Q: What does HSE06+D3(BJ) give for BiTlSe$_{3}$ (R3m, #160) (fixed BiInSe$_{3}$ cell)?
A: The computed E$_{g}$ is 0.5 eV.

Q: What does r²SCAN+rVV10 give for InGa4Al3N8 (R3m)?
A: The computed E$_{g}$ is 1.5 eV.

Task: estimate the PBE0-1/3 result for ordered Ba$_{0.2}$Ca$_{0.8}$O (C2/m, #12).
Answer: computed E$_{g}$ 6.1 eV

Task: estimate the DD-RSH-CAM result for CsRbTeF$_{6}$ (P3, #143) (+1% (0001) biaxial strain).
Answer: computed E$_{g}$ 9.1 eV

Task: estimate the HISS+SOC result for NaHClBr (Cm, #8) (+0.75% (100) biaxial strain).
Answer: computed E$_{g}$ 6.2 eV

Q: What does HSE give for RbLiCdF$_{6}$ (P312, #149) (remark: doubtful: a missing or small moment may come from starting with too little spin, or none)?
A: The computed E$_{g}$ is 0.0 eV.

Task: estimate the PBE0+SOC result for ordered CsBa$_{0.5}$Sr$_{0.5}$Bi (P$\bar{4}$m2, #115).
Answer: computed E$_{g}$ 1.3 eV

Q: What does GGA-PBEsol give for TlCdRhCl$_{6}$ (P312, #149)?
A: The computed E$_{g}$ is 1.5 eV.

Task: estimate the HSE result for MnSnF$_{6}$ (P$\bar{1}$, #2) (fixed CuSnF$_{6}$ cell).
Answer: computed E$_{g}$ 3.8 eV

Q: What does HSE give for Cu$_{2}$SnS$_{3}$ (Imm2, #44) (under an applied pressure of 6 GPa) (remark: doubtful)?
A: The computed E$_{g}$ is 0.7 eV.

Task: estimate the GGA-PBEsol result for InB$_{2}$P$_{2}$Sb (P3m1, #156).
Answer: computed E$_{g}$ 0.0 eV

Q: What does HSE give for SnO2 (I-42d)?
A: The computed E$_{g}$ is 4.1 eV.
In the lab, SnO2 (P42/mnm) shows a band gap of 3.6 eV (n-type).

Q: What does rVV10 give for ordered Al$_{2}$Se$_{0.5}$S$_{2.5}$ (Cm, #8)?
A: The computed E$_{g}$ is 1.4 eV.

Task: estimate the HSE result for LiAuAl2S4 (I-4).
Answer: computed E$_{g}$ 3.1 eV

Q: What does HSE give for ordered LiCd$_{0.5}$Zn$_{0.5}$As (R3m, #160) (fixed Li$_{2}$CdZnP$_{2}$ cell)?
A: The computed E$_{g}$ is 1.5 eV.

Task: estimate the vdW-DF3-opt1 result for gurimite (Ba$_{3}$V$_{2}$O$_{8}$).
Answer: computed E$_{g}$ 3.7 eV
In experiments on it, the optical gap is 3.57 eV (powder, diffuse reflectance edge).